Calculated properties

* La4PSnTe2 (space group P2/m, #10): GGA-PBEsol DOS near EF (about ±0.4 eV) 0.380 states/eV per atom
* trirutile-type nickel tantalate: HSE calculated width of the largest electronic gap close to EF 4.197 eV, calculated energy gap between occupied and unoccupied states 4.197 eV, maximum site-projected spin moment 1.727 μB [experiment: ordered moment = 1.6 μB (for Ni, 1.5 K, neutron powder diffraction)]
* As5Ga2In5P2 (space group Imm2, #44), neutral point defect As_In (next to 3 As and 1 P), 28-atom supercell, referenced to the pure elements: HSE (remark: doubtful: it includes the strain energy of another functional's geometry) E_f 2.21 eV
* BaPt2AsSb (space group P21/m), (010) surface, 6.9 Å film: r²SCAN (remark: doubtful: the cell's symmetry or starting geometry may have kept it from a lower structure) DOS near EF (about ±0.2 eV) 0.608 states/eV per atom
* (100) strontium trisulfide surface (space group Aea2, #41), 10.1 Å thick film: PET-OMat-S (machine-learned potential) surface formation energy 0.25 J/m^2
* IrNi2 (space group I4/mmm), (001) surface, 15.4 Å film: GGA-PBEsol DOS near EF (about ±0.2 eV) 1.780 states/eV per atom
* Hg6SSe2Te3 (space group P1), I substituting for Te (site 1 of 3), 1 in 9: HSE substitutional energy 0.09 eV
* MnP-type platinum silicide, point defect Sc_Pt, on 1 of 16 sublattice sites: r²SCAN cell parameter a 5.619 Å, unit-cell edge length b 3.598 Å, c-axis lattice parameter 6.030 Å, avg. dopant–NN distance (10 neighbors) 2.733 Å, relative change in mean atomic volume 1.122 %
* GeSe4Zn2 (space group I-42d, #122): GGA-PBEsol harmonic mean of the directional hole effective masses 0.973 m₀
* Sc10Sb3As3 (space group P-62m), Sn substituting for As, 1 in 6: DFT-LDA (remark: doubtful: it includes the strain energy of another functional's geometry) substitutional energy 1.17 eV
* MnNi3Rh3Ta (space group Amm2, #38): BEEF-vdW V/N 13.4 A^3/atom
* HfNiRuSi2 (space group I-4m2, #119), neutral point defect Ru_Hf, 25-atom supercell, referenced to the pure elements: r²SCAN E_f 2.97 eV